At the r²SCAN+rVV10 level, trigonal BaGeTeO$_{6}$ (P312) shows a volume of 14.5 Å³/atom.

According to r²SCAN, hexagonal LaCdGa (P6$_{3}$/mmc) has a volume of 25.7 Å³/atom.

According to r²SCAN, triclinic Sr$_{2}$La$_{2}$MgZr$_{3}$O$_{12}$ (P1) has a volume of 13.6 Å³/atom.

According to rev-vdW-DF2, rhombohedral Ba$_{2}$IrGa (R3m) has a volume of 35.7 Å³/atom.

At the r²SCAN+rVV10 level, tetragonal MgZn$_{2}$P$_{2}$ (P4$_{2}$/nmc) shows a volume of 19.1 Å³/atom.

At the r²SCAN level, NaCl-type scandium monoarsenide shows a volume of 20.5 Å³/atom. Experiment gives ScAs (Fm-3m) a volume of 20.39 Å³/atom (diffraction).

At the r²SCAN level, Hf2TlC (P63/mmc) shows a volume of 17.8 Å³/atom.

According to r²SCAN+rVV10, monoclinic Ca$_{2}$Pd$_{3}$O$_{8}$ (C2/m) has a volume of 12.6 Å³/atom.

At the r²SCAN level, tetragonal Zr$_{2}$Co$_{2}$Pb (P4/mbm) shows a volume of 17.9 Å³/atom.

At the r²SCAN level, cubic CaAcPt$_{4}$ (F$\bar{4}$3m) shows a volume of 19.9 Å³/atom.

According to r²SCAN, orthorhombic CaRu$_{2}$SiC (Cmcm) has a volume of 15.1 Å³/atom.

At the r²SCAN level, Ca3TmRh8 (R3m) shows a volume of 17.4 Å³/atom.

At the r²SCAN level, cubic ScNi$_{4}$Zn (F$\bar{4}$3m) shows a volume of 12.5 Å³/atom.

At the r²SCAN+rVV10 level, CdIn2SnAs4 (I-42m) shows a volume of 28.1 Å³/atom.

At the r²SCAN level, monoclinic Nd$_{5}$Mg$_{2}$ (C2/c) shows a volume of 32.0 Å³/atom.

According to r²SCAN, hexagonal Mg$_{2}$ZnAl$_{3}$ (P6$_{3}$/mmc) has a volume of 17.8 Å³/atom.

According to r²SCAN+U, delafossite CuRhO2 (R-3m) has a volume of 11.7 Å³/atom. As measured, it has a volume of 11.71 Å³/atom (diffraction).

At the r²SCAN level, orthorhombic Zr$_{4}$C$_{3}$O (Cmmm) shows a volume of 12.8 Å³/atom.

At the r²SCAN+U level, CrTiO4 (P21/c) shows a volume of 10.0 Å³/atom.

According to r²SCAN, orthorhombic YInSn (Cmcm) has a volume of 26.3 Å³/atom.

According to r²SCAN, cubic BaPdGa (P2$_{1}$3) has a volume of 27.3 Å³/atom.

According to r²SCAN, tetragonal Ca$_{2}$InGe$_{2}$ (P4/mbm) has a volume of 24.0 Å³/atom.

At the r²SCAN level, tetragonal Mo2B (I4/mcm) shows a volume of 12.2 Å³/atom. In experiments on it, the volume is 12.15 Å³/atom (diffraction).

According to r²SCAN, orthorhombic Y$_{3}$HgSe$_{2}$ (Immm) has a volume of 25.4 Å³/atom.

At the r²SCAN level, cubic YAg$_{3}$O$_{4}$ (Pm$\bar{3}$n) shows a volume of 13.7 Å³/atom.

At the r²SCAN level, RbCuZrTe3 (P21/m) shows a volume of 32.4 Å³/atom.

According to r²SCAN, orthorhombic VNiGe (Pnma) has a volume of 13.2 Å³/atom.

At the r²SCAN level, CrAsO4 (Pnma) shows a volume of 11.2 Å³/atom.

According to r²SCAN, stannite-type CuZn$_{2}$GaSe$_{4}$ has a volume of 22.3 Å³/atom.

According to r²SCAN, monoclinic Sr$_{3}$Zn$_{2}$Bi$_{4}$ (C2/m) has a volume of 31.9 Å³/atom.

At the r²SCAN level, LiLaSe2 (R-3m) shows a volume of 26.1 Å³/atom.

According to HSE, cubic Zn$_{4}$Se$_{3}$S (P$\bar{4}$3m) has a volume of 22.3 Å³/atom.